Calculated properties

According to DFT (PBE), t-HfO2 (remark: doubtful: it includes the strain energy of another functional's geometry) has a relative energy (fluorite-type polymorph taken as zero) of -35.55 meV/atom.
According to DFT (PBE), orthorhombic Ag2CuSn (Pmm2, #25) has a D(E) averaged from about 0.2 eV below to about 0.2 eV above E_F of 0.276 states/eV per atom.
According to DFT (PBEsol), zinc-blende SiGe (F-43m, #216) (at 3 GPa) (remark: without LO-TO splitting) has an ω_max(Γ) of 424 cm^-1. In the lab, Si0.5Ge0.5 (diamond-type random alloy, Fd-3m) shows a highest zone-centre phonon of 490 cm⁻¹ (film, 300 K, Raman scattering).
According to DFT (PBEsol), orthorhombic Ti2TaVO8 (Pmm2, #25) has a longest Ti bond length in the first coordination shell of 1.985 Å.
At the DFT (PBEsol) level, orthorhombic Mn2OTe (Pmm2, #25) (on the lattice of Mn2OSe) shows a calculated electronic band gap of 0.00 eV.
According to DFT (PBE), Hf4C3N (Pm-3m) (+2.4% biaxial strain in the (001) plane) has a D(E) averaged from about 0.2 eV below to about 0.2 eV above E_F of 0.182 states/eV per atom, a strain-induced change in total energy of 24.10 meV/atom and an average in-plane stress (tensile positive) of 12.50 GPa.
According to DFT (PBEsol), BaMg4La (F-43m) has a calculated electronic band gap of 0.00 eV.
According to DFT (PBE), perovskite YScO3 has a longest O bond length in the first coordination shell of 2.554 Å.
At the DFT (PBEsol) level, tetragonal BaZrIn6 (P4/mmm, #123) (+2% uniaxial strain along [001]) shows an average Poisson strain of -0.569 %.
At the PET-OMAD-S (machine-learned potential) level, anatase (TiO2) (+3% biaxial strain in the (100) plane) shows a strain-induced change in total energy of 16.55 meV/atom and an average in-plane stress (tensile positive) of 7.243 GPa.
At the r²SCAN+rVV10 level, tetragonal LaOBiS2 (+1.5% uniaxial strain along [110]) shows a reciprocal of the direction-averaged inverse hole effective mass of 0.266 m0, a strain-induced change in total energy of 2.306 meV/atom and a uniaxial stress (tension positive) of 2.141 GPa.
According to DFT (PBE), rhombohedral Fe4GeSi3 (R3, #146) (+1% biaxial strain in the (0001) plane) has a V/N of 11.6 Å³/atom.
According to DFT (PBEsol), rhombohedral Tl3AsS3 (R3m, #160) (-2% biaxial strain in the (11-20) plane) has a calculated smallest direct gap of 0.792 eV.
At the r2SCAN meta-GGA level, hexagonal LuPtSn (P-62m, #189) (+2% biaxial strain in the (0001) plane) shows a (0001) out-of-plane strain of -3.120 %.
According to PET-OMAD-S (machine-learned potential), tetragonal HfNbC2 (P4/mmm, #123) has an E_f of -0.85 eV per atom.
According to r²SCAN+D3(BJ), trigonal Hf2S2SeTe (P3m1, #156) has a D(E) averaged from about 0.2 eV below to about 0.2 eV above E_F of 0.220 states/eV per atom.
According to GW (G0W0 from PBE), 3C-SiC (F-43m, #216) (-0.5% biaxial strain in the (001) plane) has a calculated electronic band gap of 2.18 eV. When unstrained SiC (beta, F-43m) is measured, the band gap is 2.4 eV.
According to PBE+U, triclinic Cs4MnSn2O7 (P-1, #2) has a total magnetic moment per atom of 0.36 μB/atom.
According to SevenNet-0 (machine-learned potential), tetragonal CoCuIn2 (P4/mmm, #123) (remark: not the ground state; doubtful: it relaxed to a cell whose proportions differ from the given one's by over 8%) has a V/N of 16.2 Å³/atom.
At the r2SCAN meta-GGA level, cubic Li2AuSn (F-43m, #216) shows a D(E) averaged from about 0.2 eV below to about 0.2 eV above E_F of 0.246 states/eV per atom and a Fermi velocity averaged over the Fermi surface of 10.85 10⁵ m/s.
At the MS2 level, hexagonal Ta2ZrN3 (P-6, #174) shows a D(E) averaged from about 0.2 eV below to about 0.2 eV above E_F of 0.227 states/eV per atom.
According to WC, hexagonal ZrTaNb2N4 (P-6m2, #187) has a D(E) averaged from about 0.2 eV below to about 0.2 eV above E_F of 0.223 states/eV per atom.
At the DFT (PBEsol) level, Cd3SbAs (Cmme) (at 1.5 GPa) shows a V/N of 26.4 Å³/atom.
At the DFT (PBE) level, rhombohedral CoNiSi4 (R-3m, #166) shows a D(E) averaged from about 0.4 eV below to about 0.4 eV above E_F of 0.204 states/eV per atom.
At the HSE06@PBE level, orthorhombic ZnSn2O5 (Cmcm, #63) shows a calculated smallest direct gap of 2.928 eV.
According to SevenNet-l3i5 (machine-learned potential), tetragonal Sr2GaNbO6 (P4/mmm, #123) has a lowest zone-center optical phonon frequency (negative if imaginary) of -89.12 cm^-1.
According to DFT (PBE), GaAlP2 (R3m) (R3m order with 38% unlike pairs) has an E_rel (reference: R3m ordering, 25% unlike pairs) of 0.543 meV/atom.
According to r2SCAN meta-GGA, Au (Im-3m) has a D(E) averaged from about 0.2 eV below to about 0.2 eV above E_F of 0.270 states/eV per atom and a Fermi velocity averaged over the Fermi surface of 14.74 10⁵ m/s.
At the PBE+D3(BJ) level, hexagonal MgS (P6_3mc, #186) (+2% biaxial strain in the (0001) plane, other dimensions held) shows a calculated smallest direct gap of 3.288 eV.
At the PBE+D3(BJ) level, hexagonal MoVS2Se2 (P-6m2, #187) shows a cell parameter a of 3.217 Å, a lattice parameter c of 12.01 Å, a density ρ of 5.692 g/cm3, a ⟨d_NN⟩ of 2.438 Å, a shortest Mo–neighbor distance in the first coordination shell of 2.513 Å and a longest Mo bond length in the first coordination shell of 2.513 Å.
According to DFT (PBEsol), 211 MAX phase Nb2AlC (-2% biaxial strain in the (11-20) plane) has a V/N of 13.9 Å³/atom.
At the rev-vdW-DF2 level, monoclinic Sn4SSe3 (Pm, #6) (at 6 GPa) shows a V/N of 23.4 Å³/atom.